Calculations on MgSc2Fe (P4/mmm) (+1% biaxial strain in the (001) plane) with AM05 (remark: doubtful) yield an average Fermi velocity of 3.176 10⁵ m/s.

Calculations on CdNbPt₂ (P4/mmm, no. 123) (constrained to the MgNbPt₂ lattice) with SCAN+rVV10 (remark: doubtful) yield an average Fermi velocity of 6.484 10⁵ m/s.

Calculations on LaBi (P4/mmm, no. 123) (at p = 1.5 GPa) with HSE06 (remark: doubtful) yield an average Fermi velocity of 2.486 10⁵ m/s.

Calculations on PdGe (Cmcm, no. 63) with PBEsol (remark: doubtful) yield an average Fermi velocity of 6.868 10⁵ m/s.

Calculations on Hf2InN (R-3m) (+1% uniaxial strain along [11-20]) with MS1 (remark: doubtful) yield an average Fermi velocity of 4.629 10⁵ m/s.

Calculations on Fe₃Ni (P4/mmm, no. 123) with PBEsol (remark: doubtful) yield an average Fermi velocity of 2.252 10⁵ m/s.

Calculations on CuAg (Pmma, no. 51) with PBEsol (remark: doubtful) yield an average Fermi velocity of 9.368 10⁵ m/s.

In the lab, Fe3Pt (Pm-3m) shows an ordered moment of 2.7 μB (ordered fcc, for Fe). With v2-sregTM, we obtain for L12 Fe₃Pt an average Fermi velocity of 3.057 10⁵ m/s, a DOS spin polarization near E_F of -71.60 % and a largest single-site spin moment (m_max) of 2.817 μB.

Calculations on TaNbC₂ (P6̄m2, no. 187) with WC (remark: doubtful) yield an average Fermi velocity of 4.399 10⁵ m/s.

Calculations on Ag₂NiAu (P4/mmm, no. 123) (at p = 6 GPa) with TPSS yield an average Fermi velocity of 4.854 10⁵ m/s.

Calculations on AuZn₃ (Pmm2, no. 25) (constrained to the AuAg₃ lattice) with r²SCAN (remark: doubtful) yield an average Fermi velocity of 11.46 10⁵ m/s.

With HSE12, we obtain for SnSe (Pm-3m) (remark: doubtful) an average Fermi velocity of 8.402 10⁵ m/s.

Calculations on WC (Fm-3m) with WC (remark: doubtful) yield an average Fermi velocity of 7.375 10⁵ m/s.

Calculations on YNi (P6₃/mmc, no. 194) with HSE06 (remark: doubtful) yield an average Fermi velocity of 7.025 10⁵ m/s.

With r²SCAN, we obtain for ZnRhTe (F-43m) (+2.4% biaxial strain in the (110) plane) an average Fermi velocity of 6.302 10⁵ m/s, an energy relative to the unstrained structure of 6.548 meV/atom and an avg. in-plane stress (+ = tension) of 1.954 GPa.

Calculations on In2Se (P-3m1) with r²SCAN (remark: doubtful) yield an average Fermi velocity of 7.693 10⁵ m/s.

With PBEsol, we obtain for Au2InBi (P4/mmm) (-2.25% uniaxial strain along [100]) (remark: doubtful) an average Fermi velocity of 9.950 10⁵ m/s.

With AM05+SOC, we obtain for YSb (Pm-3m) (on the lattice of LaSb) (remark: doubtful) an average Fermi velocity of 3.231 10⁵ m/s.

With LDA, we obtain for AgZnIn₂ (R3̄m, no. 166) (remark: doubtful) an average Fermi velocity of 9.385 10⁵ m/s.

Calculations on HfZrN₂ (P6̄m2, no. 187) with PBEsol+SOC (remark: doubtful) yield an average Fermi velocity of 4.685 10⁵ m/s.

With TM, we obtain for MoAu3 (R-3m) an average Fermi velocity of 5.226 10⁵ m/s.

With r²SCAN, we obtain for Eu₂PBr (R3̄m, no. 166) (+2% [112̄0] uniaxial strain) an average Fermi velocity of 0.483 10⁵ m/s, a DOS spin polarization near E_F of 96.92 % and a largest single-site spin moment (m_max) of 6.522 μB.

With LDA, we obtain for VRh3 (Pm-3m) (-0.8% biaxial strain in the (001) plane) an average Fermi velocity of 4.824 10⁵ m/s.

When unstrained Co2FeSi (L2_1 full Heusler, Fm-3m) is measured, the ordered moment is 2.6 μB (for Fe, 300 K, XMCD at L2). Calculations on Co2FeSi (Fm-3m) (+3.6% shear strain between [001] and [110]) with PBEsol yield an average Fermi velocity of 2.063 10⁵ m/s, a DOS spin polarization near E_F of -70.33 %, a largest single-site spin moment (m_max) of 2.666 μB, an energy relative to the unstrained structure of 6.395 meV/atom and a shear stress component of 5.237 GPa.